TlCdInI5Br in P1, triclinic by HSE06 => V/N 42 A^3/atom
HfZrC in Pmn21 by r2SCAN+SOC => V/N 17 A^3/atom
TiHfIr2 in P4/mmm by r²SCAN => V/N 16 A^3/atom
intermetallic TaPt6Al in P4/mmm, tetragonal by MACE-MPA-0 (machine-learned potential) => V/N 15 A^3/atom
SnGeO4 in I-4m2, tetragonal, -1% (001) biaxial strain by r²SCAN => V/N 12 A^3/atom
zinc-blende CdSe by PBE0 => V/N 29 A^3/atom; vs experiment: CdSe (P63mc): volume = 28.05 Å³/atom (diffraction)
wurtzite ZnSe in P63mc, +0.5% uniaxial strain along [11-20] by rMS-RPBEl => V/N 23 A^3/atom; vs experiment: unstrained ZnSe (P63mc): volume = 22.39 Å³/atom (diffraction)
CaBiO2I in Cmcm, orthorhombic by PBEsol => V/N 21 A^3/atom
lead cadmium tin selenide (PbCdSn2Se4) in P2/m, monoclinic, +0.75% strain applied along the [100] axis by r²SCAN => V/N 27 A^3/atom
Sc7AlN8 in I4/mmm by PBEsol => V/N 11 A^3/atom
LuMoO4I in C2/m by PET-MAD-S 1.6 (machine-learned potential) => V/N 19 A^3/atom
BeMg4S4Te in R3m, rhombohedral by HSE06 => V/N 23 A^3/atom